Simulation summary

As measured, unstrained CsI (Pm-3m) has a volume of 47.62 Å³/atom (diffraction). CsCl-type CsI (space group Pm-3m, cubic) (-3.6% isotropic strain within the (110) plane) was studied in PET-OMAD-S (machine-learned potential), where its cell volume per atom equals 43.4 Å^3/atom.

TiNbSr<sub>2</sub>O<sub>6</sub> (space group I4/m, tetragonal) was studied in DFT (PBEsol), where its cell volume per atom equals 12.3 Å^3/atom.

Cu<sub>2</sub>CaGe<sub>2</sub> (space group I4/mmm, tetragonal) was studied in SevenNet-0 (machine-learned potential), where its cell volume per atom equals 17.7 Å^3/atom.

AlGaMn<sub>4</sub>B<sub>4</sub> (space group Cmmm, orthorhombic) (+2% isotropic strain within the (010) plane) was studied in MACE-MPA-0 (machine-learned potential), where its cell volume per atom equals 9.4 Å^3/atom.

Within DFT (PBE), NiFe<sub>10</sub>TiTm (space group Imm2, orthorhombic) is found to have a cell volume per atom of 12.8 Å^3/atom.

Within PBE+D3(BJ), Ga8Te2Se5S (space group P3m1) is found to have a cell volume per atom of 25.6 Å^3/atom.

MoIrO<sub>5</sub> (space group Amm2, orthorhombic) (-0.8% isotropic strain within the (001) plane) was studied in DFT (PBEsol), where its cell volume per atom equals 12.8 Å^3/atom.

When NaI (Fm-3m) is measured, the volume is 33.90 Å³/atom (diffraction). NaI (space group Fm-3m) was studied in DFT (PBEsol), where its cell volume per atom equals 32.8 Å^3/atom.

PdMoGe (space group P-62m, hexagonal) (-1.5% isotropic strain within the (10-10) plane) was studied in DFT (PBE), where its cell volume per atom equals 15.3 Å^3/atom.

Experiment gives unstrained SiO2 (C2221) a volume of 15.08 Å³/atom (diffraction). orthorhombic tridymite (SiO2) (space group C2221) (-0.75% uniaxial strain along [100]) was studied in Tersoff (force field), where its cell volume per atom equals 15.6 Å^3/atom.

Within DFT (PBE), Ge<sub>2</sub>Sc<sub>2</sub>STe<sub>4</sub> (space group Cm, monoclinic) is found to have a cell volume per atom of 27.7 Å^3/atom.

Ga4PAs2Sb (space group R3m) was studied in SevenNet-l3i5 (machine-learned potential), where its cell volume per atom equals 24.3 Å^3/atom.